monoclinic MgCr3HfN5 in P2_1/m, monoclinic by r2SCAN -> theoretical band gap 1.05 eV
triclinic Ni2Pd3Au2O8 in P-1, triclinic by r2SCAN -> theoretical band gap 0.81 eV
orthorhombic K2CoH7 in Imm2, orthorhombic by r2SCAN -> theoretical band gap 3.13 eV
rhombohedral Na2Mg(CO3)2 in R-3, rhombohedral by HSE06 -> theoretical band gap 6.60 eV
Rb2Se in P63mc by PBE -> theoretical band gap 1.71 eV
orthorhombic CdSnSeBr2 in Pnma, orthorhombic by HSE06 -> theoretical band gap 2.11 eV
hexagonal Ba2SrI3Br3 in P-6, hexagonal by HSE06 -> theoretical band gap 4.51 eV
orthorhombic Rb2Zn3S4 in Ibam, orthorhombic by DD-r2SCANH with spin-orbit coupling -> theoretical band gap 4.68 eV
cubic perovskite RbCaF3 by HSE06 -> theoretical band gap 8.68 eV [measured: band gap 10.9 eV]
trigonal LiLaMgSb2 in P3m1, trigonal, start: HSE06 by GW (G0W0@HSE06) -> theoretical band gap 1.11 eV
trigonal Rb2PtC2 in P-3m1, trigonal by r2SCAN -> theoretical band gap 1.24 eV
Tl2CdSnTe4 in I-42m by HSE06 -> theoretical band gap 1.00 eV
cubic Ba2HoAuO6 in Fm-3m, cubic by PBE (remark: 4f levels left out) -> theoretical band gap 1.62 eV
SrBr2 in I41/amd by r2SCAN -> theoretical band gap 5.32 eV
tetragonal SrCu3O4 in P4/mmm, tetragonal by r2SCAN+rVV10 -> theoretical band gap 0.00 eV
monoclinic Pr4S5F2 in C2/m, monoclinic by r2SCAN (remark: 4f levels left out) -> theoretical band gap 1.05 eV
orthorhombic K2AgCuO4 in Cmmm, orthorhombic by HSE06 -> theoretical band gap 2.34 eV
monoclinic Ti4NbO5 in C2/m, monoclinic by r2SCAN -> theoretical band gap 0.00 eV
orthorhombic LiBi3O4Cl2 in Amm2, orthorhombic by HSE06 -> theoretical band gap 3.59 eV
rhombohedral AgMgF3 in R-3c, rhombohedral by r2SCAN -> theoretical band gap 2.76 eV
tetragonal LaTa2Si2C in P4/mmm, tetragonal by r2SCAN -> theoretical band gap 0.00 eV
rutile-type CoF2 by r2SCAN -> theoretical band gap 1.75 eV
monoclinic Mg(BF4)2 in P2_1, monoclinic by HSE06 -> theoretical band gap 10.46 eV
triclinic K2AgBSe4 in P-1, triclinic by HSE06 -> theoretical band gap 2.17 eV
monoclinic CuPS in Cc, monoclinic by HSEsol -> theoretical band gap 1.94 eV
Cs2SnI6 double perovskite by r2SCAN -> theoretical band gap 0.46 eV
cubic Mg2HfO4 in Fd-3m, cubic by HSE06 -> theoretical band gap 6.10 eV
trigonal RbAu3S2 in P-3m1, trigonal by HSE06 -> theoretical band gap 2.36 eV
chalcopyrite CuGaS2 in I-42d by r2SCAN+rVV10 -> theoretical band gap 1.26 eV [measured: band gap 2.54 eV (chalcopyrite, single crystal, 10 K, A-exciton series limit, E parallel c, exciton reflectivity spectra)]
rhombohedral La2BiTeI in R3m, rhombohedral by HSE06 -> theoretical band gap 1.44 eV
monoclinic CsAuBr4 in P2_1/c, monoclinic by HSE06 -> theoretical band gap 2.47 eV
monoclinic CoFeO(AsO4) in C2/c, monoclinic by HSE06 -> theoretical band gap 2.94 eV